| compound | symmetry | case | observed | functional | remark | computed bandgap energy [eV] |
|---|---|---|---|---|---|---|
| CdLi4N2 | C2/m, no. 12 | (0001) in-plane biaxial strain of -2.4% | - | DFT-PBEsol | - | 0.46 |
| Au2CoInPd | P3m1, no. 156 | -2% [0001] uniaxial strain | - | HISS | - | 0.00 |
| Ca3RhCu | P21/m | +1.6% biaxial strain in the (100) plane | - | AM05 | - | 0.00 |
| Cu3F7Fe | Cmmm, no. 65 | - | - | AM05 | - | 0.00 |
| ordered AlAs0.8Sb0.2 | I-4, no. 82 | +0.75% [001] uniaxial strain | - | DD-r2SCANH | - | 2.10 |
| PdTi | P4/nmm, no. 129 | constrained to the TiAg lattice | - | WC | - | 0.00 |
| ordered InP0.6Sb0.4 | Imm2, no. 44 | - | - | DFT-HSE06 | - | 0.24 |
| In2Ga2B4AsP7 | P1 | P1 order with 32% unlike pairs | - | DFT-HSE06 | doubtful: a label or description may not fit the structure that was computed | 1.07 |
| HfS2Te4Zr2 | Cm, no. 8 | (001) in-plane biaxial strain of +2.4% | - | HSE06+D3(BJ) | - | 0.49 |
| C11H13ClN2O | P-1, no. 2 | - | - | DFT (LDA) | - | 3.13 |
| F8Ge2Zr | C2/m, no. 12 | -0.5% [010] uniaxial strain | - | DFT-HSE06 | - | 5.53 |
| ordered Mg0.5Zn0.5O | R-3m, no. 166 | - | Mg0.5Zn0.5O (alloy, P63mc): band gap = 4.5 eV (film) | GW (G0W0 from PBE) | - | 4.52 |
| NiPtSi2Ti2 | R3m, no. 160 | +1.2% [11-20] uniaxial strain | - | DFT-HSE06 | - | 1.30 |
| CdGeRb2Se4 | I-4, no. 82 | I-4 site ordering, fraction of unlike pairs = 100% | - | DFT-r2SCAN | - | 1.97 |
| C20H28Se4 | P-1, no. 2 | constrained to the C20H28S4 lattice | - | DD-PBE0 | - | 2.92 |
| CrIr2Te4 | C2/m | - | - | v2-sregTM | - | 0.00 |
| W5Ta | P4/mmm | - | - | DFT-HSE06 | - | 0.00 |
| cesium bifluoride | P63/mmc, no. 194 | - | - | Hartree-Fock | - | 15.92 |
| Fe2InSi | P4/mmm, no. 123 | ferromagnetic configuration | - | DFT-HSE06 | - | 0.00 |
| InAlPAs | P3m1 | - | - | GW (G0W0 from HSE06) | - | 1.87 |
| Ag3Cu7 | C2/m, no. 12 | - | - | vdW-DF | - | 0.00 |
| AlGa2P3 | P3m1, no. 156 | - | - | HSE06@PBE | - | 2.16 |
| Ba3Bi2O7 | I4/mmm, no. 139 | (001) in-plane biaxial strain of +2% | - | DFT-PBEsol | - | 0.00 |
| Al2MoO6 | P-31m, no. 162 | - | - | DFT (LDA) | - | 1.73 |
| InKS2 | Pna21, no. 33 | (100)-plane biaxial strain: +2%, cell clamped out of plane | - | DFT-HSE06 | - | 3.00 |
| Ga2LaPd2Pt | Cmmm, no. 65 | - | - | DFT-HSE06 | - | 0.00 |
| yttrium monotelluride | P-6m2, no. 187 | - | YTe (Fm-3m): band gap = 0 eV (a metal, no gap) | DFT-HSE06 | - | 0.00 |
| B2 HfRu | Pm-3m | +3% uniaxial strain along [111], other dimensions held | - | BLYP | - | 0.00 |
| CGa4O4 | Cmc21, no. 36 | constrained to the Al4CO4 lattice | - | DFT-r2SCAN | - | 3.52 |
| trimethylamine borane | R3m, no. 160 | - | - | LDA+SOC | - | 6.12 |
| AsRuS | P21, no. 4 | constrained to the RuAsSe lattice | unstrained AsRuS (arsenopyrite type, P21/c): optical gap = 1.2 eV (298 K, approximate, diffuse reflectance) | DFT-HSE06 | - | 1.85 |
| Ga3AlPSb3 | R3m | - | - | DFT-r2SCAN | - | 0.00 |